CoNi3Pd2 in P2/m; HSE06 (remark: doubtful); volume: 13.0 Å³/atom
Ge2STe in Cm, +1% biaxial strain in the (001) plane; HSE06; volume: 24.8 Å³/atom
bcc Au; SCAN; density of states within about 0.4 eV of the Fermi level: 0.269 states/eV per atom
BaScZn in P4/mmm; PET-MAD-S 1.6 (machine-learned potential) (remark: without LO-TO splitting); highest zone-center phonon: 188 cm-1
Zr$_2$Ge in I4/mcm, no. 140; HSE06; lowest optical phonon at the zone centre (negative if imaginary): 128.5 cm⁻¹
BaCu$_4$As$_2$ in Cmmm, no. 65, biaxially strained by +1.2% in the (100) plane; r2SCAN (remark: doubtful); energy relative to the unstrained cell: 2.428 meV/atom
ZrAl2 in P6/mmm; SCAN; density of states within about 0.4 eV of the Fermi level: 0.427 states/eV per atom
Sn$_3$S$_2$Se$_4$ in Cm, no. 8, biaxially strained by +1.5% in the (001) plane; r2SCAN+D3(BJ); lowest optical phonon at the zone centre (negative if imaginary): 53.66 cm⁻¹
ordered Cd$_{0.75}$Hg$_{0.25}$Se in P3m1, no. 156, fixed Cd$_3$HgS$_4$ cell; r2SCAN; mean distance to the nearest neighbour: 2.549 Å; mean distance from the Se site to its 4 nearest neighbours: 2.551 Å
WPtAg in P4/nmm, no. 129; r2SCAN; density of states within about 0.2 eV of the Fermi level: 0.407 states/eV per atom
CsAgSnCl$_6$ in P312, no. 149, [11$\bar{2}$0], [1$\bar{1}$00] shear strain component = +2.25%; PBEsol (remark: without LO-TO splitting); highest zone-center phonon: 289 cm-1
ZrSnO$_4$ in I4$_1$md, no. 109; HSE06; calculated band gap: 4.12 eV
K$_2$WOCl$_5$ in I4mm, no. 107; HSEsol; calculated band gap: 0.00 eV
ordered Mg$_{0.5}$Zn$_{0.5}$Se in P3m1, no. 156; PBEsol; elastic Debye temperature: 245.9 K
BeCd3SeTe3 in Pmm2; HSE06; calculated smallest direct gap: 1.685 eV
ZrWSi in Fmmm, no. 69; LDA; calculated band gap: 0.00 eV
HfZrCu in P4/mmm, no. 123; r2SCAN; density: 9.748 g/cm³; mean distance to the nearest neighbour: 2.842 Å; lattice constant a: 3.186 Å; lattice constant c: 11.18 Å; mean distance from the Zr site to its 13 nearest neighbours: 3.084 Å
Zr$_3$Te$_3$SSe$_2$ in Cm, no. 8; r2SCAN+rVV10; formation energy: -1.35 eV/atom
OsSb2 in Pnnm; r2SCAN; density: 11.08 g/cm³; mean distance to the nearest neighbour: 2.644 Å; lattice constant a: 5.966 Å; lattice constant b: 6.722 Å; lattice constant c: 3.243 Å; mean distance from the Sb site to its 4 nearest neighbours: 2.718 Å [observed: density 11.31 g/cm³ (loellingite), a = 5.912, c = 3.196 Å (on the paper's own axes)]
ordered Hg$_{0.375}$Zn$_{0.625}$S$_{0.625}$Se$_{0.375}$ in P3m1, no. 156, biaxially strained by +2.4% in the (0001) plane; Stillinger-Weber (force field); energy relative to the unstrained cell: 9.632 meV/atom; mean in-plane stress, positive in tension: 2.843 GPa
Cs$_3$AgO$_2$ in Ibam, no. 72; MS0; volume: 30.5 Å³/atom
ordered Sr$_{0.25}$Ca$_{0.75}$S in P4/mmm, no. 123; r2SCAN; volume: 24.4 Å³/atom
PbWF$_6$ in R$\bar{3}$, no. 148; SevenNet-0 (machine-learned potential); elastic constant C44: 16.70 GPa; Poisson's ratio (Hill average): 0.216; longitudinal speed of sound in a polycrystal: 1.887 km/s; transverse speed of sound in a polycrystal: 1.136 km/s; elastic Debye temperature: 140.6 K
ordered Mg$_{0.4}$Cd$_{0.2}$Hg$_{0.2}$Zn$_{0.2}$Se in Cm, no. 8, fixed Mg$_2$CdHgZnS$_5$ cell; HSE06; calculated band gap: 2.39 eV